compound & symmetry & case & method & remark & result & observed \\
\hline
CaC2N2S2 & C2/c, monoclinic & - & HSE06 & doubtful & mh* (harmonic average over directions) 1.229 m_e & - \\
SnCdSe2 & P4/mmm & - & PBEsol & - & formation energy from the elements -0.5 eV/atom & - \\
PbAg2C2O6 & P-3, trigonal & - & r2SCAN+rVV10 & - & mh* (harmonic average over directions) 3.230 m_e & - \\
Mg2SnSiN4 & I-42m & +1% uniaxial strain along [001], other dimensions held & PBEsol & - & calculated minimum direct energy gap 1.779 eV & - \\
intermetallic Ta2TiBi & Cmcm, orthorhombic & - & PET-MAD-S 1.6 (machine-learned potential) & - & lowest ω_opt(Γ) (< 0 if imaginary) 40.11 cm-1 & - \\
HfFe3PtNi & Pmm2 & at 2.5 GPa & optB88-vdW & - & magnetization M 1.2 Bohr magnetons per atom & - \\
Sc3Au4 & I4/mmm & - & PBEsol & - & atomic volume 19 Å^3/atom & - \\
AuAsO4 & C2/c, monoclinic & - & r2SCAN & - & atomic volume 15 Å^3/atom & - \\
C6Cl3F3 & C2/c & - & r2SCAN+D3(BJ) & - & formation energy from the elements -0.6 eV/atom & - \\
UPtIn & P-62m & +4.5% biaxial strain in the (10-10) plane & PBEsol & - & DOS within ~0.2 eV of EF 2.210 states/eV per atom; spin polarization ratio near the Fermi energy 72.71 %; maximum atom-resolved spin moment 1.998 Bohr magnetons; total energy per atom referenced to zero strain 38.13 meV per atom; average in-plane normal stress (+ tensile, − compressive) 5.700 GPa & - \\
BaGa2P2O7 & R32, rhombohedral & - & HSE06 & doubtful: the cell's symmetry or starting geometry may have kept it from a lower structure & conduction-band effective mass 1.66 m_e & - \\
TlInAl2Po4 & P4/mcc, tetragonal & - & PBEsol & - & relative energy vs. I422 ordering -0.200 meV per atom & - \\
Sb3AsP12 & R3m & - & LDA & doubtful: it includes the strain energy of another functional's geometry & formation energy from the elements 0.2 eV/atom & - \\
Ti4InN2S & P-6m2, hexagonal & - & PET-OMat-S (machine-learned potential) & - & lowest ω_opt(Γ) (< 0 if imaginary) 76.88 cm-1 & - \\
CsCl-type uranium arsenide & - & - & PBEsol & - & bulk modulus B0 111 GPa & bulk modulus 121.6 GPa (8-coordinate, high-pressure phase) \\
intermetallic TiFe4In & F-43m, cubic & +2.4% biaxial strain parallel to (111), zero out-of-plane strain & PBEsol & doubtful & average distance from each atom to its closest neighbor 2.536 Å; shortest In–X distance (X in the first shell) 2.814 Å; largest In–ligand distance in the first coordination shell 2.977 Å & - \\
gamma-TaNO & - & +1.6% biaxial strain parallel to (100), zero out-of-plane strain & HSE06 & - & calculated Eg 3.2 eV & unstrained TaNO (C2/m): band gap 2.03 eV (powder, optical) \\
intermetallic MoAl8 & I4/mmm, tetragonal & - & r2SCAN+D3(BJ) & - & atomic volume 15 Å^3/atom & - \\
zirconium pentatelluride (ZrTe5) & Cmcm, orthorhombic & strained +0.75% in shear between [001] and [010] & SCAN+rVV10 & - & total energy per atom referenced to zero strain 0.013 meV per atom; σ_shear 0.012 GPa & - \\
Zr4AsSe5 & C2/m & -2.4% biaxial strain in the (001) plane & r2SCAN & - & calculated Eg 0.0 eV & - \\
Ga2Al4P3As3 & Pm, monoclinic & - & r2SCAN & - & unit-cell parameter a 6.817 Å; lattice parameter b 3.938 Å; unit-cell parameter c 9.648 Å; mass per unit volume 3.623 g/cc; average distance from each atom to its closest neighbor 2.388 Å; β angle of the conventional unit cell 90.04 ° & - \\
Zn4P (zinc phosphide) & Pm-3m, cubic & - & PBEsol & - & mass per unit volume 4.892 g/cc; average distance from each atom to its closest neighbor 2.507 Å; unit-cell parameter a 4.631 Å; ⟨d⟩ from the P site to its 6 NNs 2.315 Å & - \\
intermetallic RuBi2 & Pnnm, orthorhombic & - & PET-OMat-S (machine-learned potential) & - & VRH shear modulus G 52.04 GPa; E_VRH 131.1 GPa; total-energy difference E − E_C2/m -23.57 meV per atom; Poisson's ratio (Hill) 0.259; longitudinal wave velocity of the polycrystalline aggregate 3.709 km/s; vt (polycrystal) 2.115 km/s & - \\
SrCaNI & P-6m2, hexagonal & - & r2SCAN & - & calculated Eg 2.5 eV & - \\